Calculated properties

With r²SCAN+rVV10, we obtain for beta-GaS (space group P63/mmc) a calculated smallest direct gap of 2.036 eV. In experiments on it, the smallest direct gap is 2.8 eV (298 K, approximate one-photon absorption edge).
Calculations on the (110) surface plane of tin disulfide (space group I-42d) (8.7 Å thick layer) with HSE06@PBE yield a calculated smallest direct gap of 2.622 eV. In experiments on bulk SnS2 (CdI2 type, P-3m1), the smallest direct gap is 2.88 eV (single crystal, forbidden direct transitions, optical absorption).
Calculations on a 2D slab of LiNH2O3 (space group P21/c) (1L) with DFT (r2SCAN) yield a calculated smallest direct gap of 2.969 eV.
Calculations on the (010) surface plane of SrTaNO2 (space group Pmc21) (17.2 Å thick layer) with DFT (PBEsol) yield a calculated smallest direct gap of 1.581 eV. Measurements on bulk SrTaNO2 (perovskite, I4/mcm) find an optical gap of 2.2 eV (diffuse reflectance).
Calculations on the (100) surface plane of ZrGe2SiO8 (space group Cmmm) (9.3 Å thick layer) with HSE06@PBE yield a calculated smallest direct gap of 2.734 eV.
With hybrid DFT (HSE06), we obtain for the (11-20) surface plane of NaAgClBr (space group R3m) (4.1 Å thick layer) a calculated smallest direct gap of 4.379 eV.
Calculations on the (100) surface plane of magnesium metasilicate (space group C2/m) (5.2 Å thick layer) with PBE+D3(BJ) yield a calculated smallest direct gap of 2.811 eV. When bulk MgSiO3 (enstatite, Pbca) is measured, the band gap is 8.8 eV (300 K, normal-incidence specular reflectance).
Calculations on a 2D slab of ordered GaTe0.5Se0.25S0.25 (space group Cm) (3 ML) with PBE+D3(BJ) yield a calculated smallest direct gap of 0.933 eV.
With DFT (r2SCAN), we obtain for CsTlClI (space group P4mm) a calculated smallest direct gap of 3.069 eV.
With HSE06@PBE, we obtain for the (11-20) surface plane of AlBAs2 (space group R3m) (16.7 Å thick layer) a calculated smallest direct gap of 1.405 eV.
With hybrid DFT (HSE06), we obtain for a 2D slab of AuAsP2Se7 (space group C2) (2 ML) a calculated smallest direct gap of 0.635 eV.
Calculations on the (010) surface plane of Sc2InN3 (space group Immm) (6.8 Å thick layer) with DFT (PBEsol) yield a calculated smallest direct gap of 1.322 eV.
With hybrid DFT (HSE06), we obtain for a thin (100)-oriented layer of ordered Hf0.5Ti0.5O2 (thickness ≈ 8 Å, S substituted for the outermost O) a calculated smallest direct gap of 4.311 eV.
Calculations on Na2CdSnTe4 (space group I-42m) with DFT (PBEsol) yield a calculated smallest direct gap of 0.362 eV.
Calculations on the (111) surface plane of beta-lead fluoride (6.9 Å thick layer) with DFT (PBE) yield a calculated smallest direct gap of 4.566 eV. In experiments on bulk PbF2 (CaF2 type, Fm-3m), the band gap is 5.0 eV (approximate).
Calculations on the (010) surface plane of ordered Sc0.5In0.5N (space group Pmmn) (4.6 Å thick layer) with DFT (PBE) yield a calculated smallest direct gap of 1.635 eV.
With PBE+D3(BJ), we obtain for the (110) surface of zinc-blende AlAs (space group F-43m) (12.2 Å film) a calculated smallest direct gap of 1.566 eV. As measured, bulk AlAs (F-43m) has a smallest direct gap of 3.02 eV (300 K).
With HSE06@PBE, we obtain for gamma-tellurium dioxide (space group P212121) a calculated smallest direct gap of 4.359 eV. In the lab, TeO2 (alpha-TeO2 (paratellurite), P41212) shows a smallest direct gap of 3.79 eV (powder, diffuse reflectance spectroscopy).
With HSE06@PBE, we obtain for the (11-20) surface plane of yttrium orthoaluminate (space group R-3c) (10.5 Å thick layer) a calculated smallest direct gap of 5.803 eV.
Calculations on lithium iodide (space group P63mc) with hybrid DFT (HSE06) yield a calculated smallest direct gap of 5.362 eV. In experiments on LiI (P63mc), the optical gap is 6.12 eV (film, exciton spectrum).
Calculations on a (110) film of BaTe (about 10 Å thick, with Pb for the outermost Ba) with DFT (LDA) yield a calculated smallest direct gap of 0.825 eV.
With PBE0@PBE, we obtain for wurtzite CdTe (space group P63mc) a calculated smallest direct gap of 1.987 eV. As measured, CdTe (P63mc) has a band gap of 1.47 eV (film, UV-Vis absorption).
Calculations on ruthenium diselenide (space group Pnnm) with hybrid DFT (HSE06) yield a calculated smallest direct gap of 1.888 eV.
Calculations on the (010) surface of BiSeI (space group Pnma) (8.4 Å film) with DFT (r2SCAN) yield a calculated smallest direct gap of 2.255 eV. As measured, BiSeI (Pnma) has a smallest direct gap of 1.39 eV (film, room-temperature photoluminescence peak).